DFT results

Within r²SCAN+rVV10, half-Heusler BiPdY is found to have a calculated least direct gap of 0.26 eV. When BiPdY (F-43m) is measured, the band gap is 0.1 eV (4.6 K, scanning tunnelling spectroscopy).